First-principles data

DFT-LDA run on Sn3S2Se4 (C2/m) finished: calculated E_gap = 0.47 eV
DFT (PBE) run on GaAl3N4 (P3m1) (remark: without LO-TO splitting) finished: highest phonon wavenumber at q = 0 (without LO–TO splitting) = 794 cm^-1
EAM (force field) run on Fe₂PtNi (Cmmm, No. 65), (010) plane strained biaxially by +1.5% finished: V/N = 11.9 Å^3/atom
PBE+U run on Mg₄GdZn₂Al₆ (Immm, No. 71) finished: magnetic moment per atom = 0.00 μB/atom
HSE06 hybrid DFT run on plumbous iodide (PbI₂), 2D slab finished: electron affinity = 3.79 eV
PET-OMAD-S (machine-learned potential) run on Ba₂ZrTiO₆ (P4mm, No. 99), -3% equibiaxial strain in (110), other strain components zero (remark: without LO-TO splitting) finished: highest phonon wavenumber at q = 0 (without LO–TO splitting) = 811 cm^-1
DFT (PBEsol) run on InGaBi₂ (P4̄m2, No. 115) (remark: doubtful) finished: DOS within ~0.2 eV of EF = 0.116 states/eV per atom
r2SCAN meta-GGA run on KFeSe₂ (C2/c, No. 15), +2% equibiaxial strain in (001), other strain components zero finished: maximum local spin moment = 3.357 μB, E_strain = 2.632 meV atom⁻¹, average in-plane stress (σxx + σyy)/2 (tensile > 0) = 0.689 GPa [measured: unstrained KFeSe2 (C2/c): ordered moment 3 μB (powder, for Fe, neutron diffraction)]
r2SCAN meta-GGA run on SnSi₁₁ (P4̄m2, No. 115), (001) plane strained biaxially by +2% finished: E_strain = 8.655 meV atom⁻¹, average in-plane stress (σxx + σyy)/2 (tensile > 0) = 3.202 GPa
DFT (PBE) run on YGa₄N₅ (R3̄m, No. 166) finished: V/N = 10.8 Å^3/atom
PET-OMat-S (machine-learned potential) run on vanadium(II) selenide (VSe) (P6₃/mmc, No. 194) finished: formation energy per atom = -0.55 eV/atom
DFT (PBE) run on PtPdSi (P3m1) finished: a = 3.977 angstrom, lattice parameter c = 6.816 angstrom, density = 11.73 g/cm^3, average distance from each atom to its closest neighbor = 2.447 angstrom, minimum distance from Pt to its nearest neighbors = 2.422 angstrom, longest Pt bond length in the first coordination shell = 2.495 angstrom
DFT (PBEsol) run on PtAu (P6̄m2, No. 187) finished: V/N = 16.0 Å^3/atom
DFT (PBEsol) run on inverse perovskite La₃InN finished: isotropic Poisson ratio (VRH) = 0.240, isotropic aggregate VP = 4.471 km/s, transverse sound velocity vt of the polycrystalline aggregate = 2.615 km/s, elastic Debye temperature θD = 289.9 K
SCAN run on SnSi₃C₂Ge₂ (Pmm2, No. 25) finished: DOS within ~0.2 eV of EF = 0.203 states/eV per atom
DFT-LDA run on hexagonal gadolinium sesquioxide finished: V/N = 13.5 Å^3/atom [measured: Gd2O3 (Ia-3): volume 15.70 Å³/atom (diffraction)]
DFT (PBE) run on PtLiAu₂ (P2/m, No. 10) finished: formation energy per atom = -0.26 eV/atom
DFT (PBEsol) run on NaBiS2 (R-3m), -1.6% biaxial strain in the (0001) plane finished: a = 3.949 angstrom, lattice parameter c = 20.45 angstrom, density = 5.341 g/cm^3, average distance from each atom to its closest neighbor = 2.826 angstrom, minimum distance from S to its nearest neighbors = 2.805 angstrom, longest S bond length in the first coordination shell = 2.889 angstrom
DFT (PBEsol) run on ScInSiGeO7 (P1), +2.4% biaxial strain in the (001) plane, other dimensions held finished: directional harmonic mean hole mass ⟨1/mh*⟩⁻¹ = 2.145 m₀, average in-plane stress (σxx + σyy)/2 (tensile > 0) = 7.068 GPa
DFT (PBE) run on Ni4MnCu3 (I4/mmm), +0.5% biaxial strain in the (001) plane finished: V/N = 11.6 Å^3/atom
DFT (PBE) run on CeNO4 (Cmcm), +3% uniaxial strain along [100], other dimensions held (remark: doubtful) finished: DOS within ~0.4 eV of EF = 0.776 states/eV per atom, spin polarization near EF = 83.70 %
r2SCAN meta-GGA run on MgCdGa₂Al₂O₈ (Imm2, No. 44), uniaxial ε_[100] = +2%, ε⊥ = 0 finished: E_strain = 3.674 meV atom⁻¹, σ_uniaxial (tensile > 0) = 5.892 GPa
RPBE run on RbCuO (I4/mmm) (remark: doubtful) finished: directional harmonic mean hole mass ⟨1/mh*⟩⁻¹ = 5.001 m₀
PBE+U run on Mg₂NiSi₂O₇ (P4̄2₁m, No. 113) finished: V/N = 11.9 Å^3/atom
DFT-LDA run on PbZnS₂ (P3m1, No. 156) finished: V/N = 20.1 Å^3/atom
PBE+U run on Ca₂NiSn₂O₇ (P4̄2₁m, No. 113) finished: a = 8.195 angstrom, lattice parameter c = 5.575 angstrom
revPBE run on WC-type niobium(III) nitride (P6̄m2, No. 187) (remark: doubtful: it includes the strain energy of another functional's geometry) finished: formation energy per atom = -1.01 eV/atom [measured: NbN (phase not stated): formation enthalpy -56.2 kcal/mol (298 K)]
PET-OMAD-S (machine-learned potential) run on MgZnO2 (R-3m), -2% uniaxial strain along [0001] finished: E_strain = 3.340 meV atom⁻¹, σ_uniaxial (tensile > 0) = -5.517 GPa
DFT-LDA run on Cu₃Bi₃Sn₂ (P4mm, No. 99) finished: DOS within ~0.2 eV of EF = 0.476 states/eV per atom
PBE+D3(BJ) run on MoSnS4 (P-6m2) finished: formation energy per atom = -0.52 eV/atom
DFT (PBE) run on lead zirconate titanate 50/50 (Pb₂ZrTiO₆) (Pmm2, No. 25), (001) plane strained biaxially by +1.2% finished: calculated E_gap = 2.38 eV
r2SCAN meta-GGA run on BiAlO₃ (R3m, No. 160) finished: formation energy per atom = -2.31 eV/atom